[PET-OMAD-S (machine-learned potential)] B5AlN4P2 in R3: volume = 8.9 Å³ per atom
[PBEsol0] rhombohedral PbGe3Te4 in R3m, no. 160: calculated band gap = 1.66 eV
[DFT-r2SCAN] tetragonal Rb2TeCl4I2 in I4/m, no. 87, on the lattice of Cs2TeCl4I2: elastic constant C33 = 11.57 GPa, elastic constant C44 = 4.78 GPa, Poisson's ratio (Hill average) = 0.286, longitudinal speed of sound in a polycrystal = 1.865 km/s, transverse speed of sound in a polycrystal = 1.020 km/s, elastic Debye temperature = 101.1 K
[r²SCAN+SOC] TiTe3 in P4/mmm, on the lattice of SnTe3: density of states within about 0.2 eV of the Fermi level = 0.603 states/eV per atom, largest spin moment on one atom = 1.677 μB, largest orbital moment on one atom, in size = 0.011 μB
[rev-vdW-DF2] rhombohedral Ga2B2N3P in R3m, no. 160, on the lattice of In2B2N3P: calculated band gap = 0.00 eV
[SCAN+rVV10] NbS3-I in P-1, -0.8% biaxial strain in the (001) plane: calculated band gap = 0.54 eV; vs expt.: unstrained NbS3 (P-1): band gap = 1.0 eV (photoconduction edge)
[DFT-PBEsol] YMn3Al3GaO12 in R-3, spins parallel: lattice constant a = 10.20 Å, lattice constant c = 6.229 Å, density = 5.291 g/cm³, mean distance to the nearest neighbour = 1.928 Å
[DFT-HSE06] orthorhombic Cu3Ni4Co in Cmmm, no. 65, on the lattice of CoNi4Ag3: density of states within about 0.2 eV of the Fermi level = 0.320 states/eV per atom, spin polarisation near the Fermi level = -2.64 %, largest spin moment on one atom = 2.089 μB
[DFT-HSE06] cubic BiLa6Se8 in Fm-3m, no. 225: formation energy = -1.90 eV per atom
[r²SCAN+D3(BJ)] orthorhombic TaTe2 in Fmm2, no. 42: volume = 27.5 Å³ per atom; vs expt.: TaTe2 (C2/m): volume = 26.32 Å³/atom (diffraction)
[DFT-PBEsol] trigonal Ga2NiRh3 in P-3m1, no. 164, -3% uniaxial strain along [1-100]: density of states within about 0.2 eV of the Fermi level = 0.886 states/eV per atom, spin polarisation near the Fermi level = -24.30 %, largest spin moment on one atom = 0.499 μB, energy relative to the unstrained cell = 7.897 meV/atom, uniaxial stress, positive in tension = -6.925 GPa
[revTPSS] Al5N2P2As in I-4m2, on the lattice of Al5N2P2Sb: calculated band gap = 0.00 eV
[rev-vdW-DF2] trigonal Zn4S2SeTe in P3m1, no. 156, -1% uniaxial strain along [0001] (remark: doubtful: the gap is so narrow that the bands may be inverted): hole mass (harmonic mean over directions) = 0.245 m_e
[r²SCAN+rVV10] trigonal Zr2Hf2S7Se in P3m1, no. 156: volume = 22.9 Å³ per atom
[rVV10] monoclinic NaNCO in Cm, no. 8: calculated smallest direct gap = 4.338 eV
[revPBE0] trigonal Zn2CdO3 in P3m1, no. 156, +1.5% biaxial strain in the (10-10) plane: calculated smallest direct gap = 1.818 eV
[mBJ] monoclinic BiMn2Na3O6 in C2, no. 5: largest spin moment on one atom = 3.567 μB
[DFT-r2SCAN] Sn2Cd3Se2Te3 in C2/m, on the lattice of Sn2Ge3Se2Te3: calculated band gap = 0.00 eV
[DFT-PBEsol] tetragonal Lu3O4At in P4/mmm, no. 123: hole mass (harmonic mean over directions) = 1.152 m_e, median energy of the optical transitions = 6.516 eV
[TM] trigonal Ni2SrO6 in P-31m, no. 162: calculated band gap = 0.00 eV
[PET-MAD-S 1.6 (machine-learned potential)] monoclinic Ga3Al5N4As4 in Cm, no. 8: lowest optical phonon at the zone centre (negative if imaginary) = 55.31 cm⁻¹
[SOGGA] orthorhombic Al2Ga5N7 in Imm2, no. 44, Imm2 order with 29% unlike pairs: hole mass (harmonic mean over directions) = 0.669 m_e
[GFN1-xTB (tight binding)] TiSSe, isolated sheet, +2% uniaxial strain in its plane, at right angles to a shortest lattice vector: energy relative to the unstrained cell = 1.590 meV/atom, uniaxial stress, positive in tension = 0.790 N/m
[EAM (force field)] monoclinic Co3NiPt2 in C2/m, no. 12: volume = 12.1 Å³ per atom